Computed values

We ran r²SCAN on FeNi3Ge4 [R3] and found that its calculated band gap is 0.00 eV.
We ran HSE on Mo$_2$Al$_2$O$_7$ [P$\bar{1}$] and found that its calculated band gap is 1.25 eV.
When Au$_2$CSe [P1] is calculated with r2SCAN+rVV10, the calculated band gap is 0.00 eV.
When Be7Si2O11 [C222] is calculated with HSE, the calculated band gap is 8.24 eV.
When CuBa$_2$O$_3$ [Immm] is calculated with HSE, the calculated band gap is 2.57 eV.
When Cr5Ge [I4/mmm] is calculated with r²SCAN, the calculated band gap is 0.00 eV.
We ran HSE on vanadium monotelluride [P4/nmm] and found that its calculated band gap is 0.44 eV.
As measured, Cu2WS4 (I-42m) has a band gap of 2.1 eV (powder, diffuse reflectance). When I-Cu2WS4 [I-42m] is calculated with DD-r2SCANH with spin-orbit coupling, the calculated band gap is 2.79 eV.
When CoPdSn [P4/nmm] (no spin) is calculated with r²SCAN, the calculated band gap is 0.00 eV.
When MgB$_{12}$H$_9$ [P1] is calculated with r²SCAN, the calculated band gap is 3.59 eV.
We ran GW (G₀W₀@HSE06) on K$_2$ZnO$_3$ [Cmc2$_1$] and found that its calculated band gap is 5.52 eV.
When RbK5Si6B18 [P3m1] is calculated with r²SCAN, the calculated band gap is 2.61 eV.
When NiCo$_3$La$_2$B$_4$ [C222] is calculated with r²SCAN, the calculated band gap is 0.00 eV.
We ran r2SCAN+rVV10 on Y2GaP3 [P2/m] (no spin) and found that its calculated band gap is 0.00 eV.
When MgZrN2 [I41/amd] is calculated with r²SCAN, the calculated band gap is 1.01 eV.
When Mo$_3$As$_5$ [P$\bar{4}$n2] is calculated with r2SCAN+rVV10, the calculated band gap is 0.00 eV.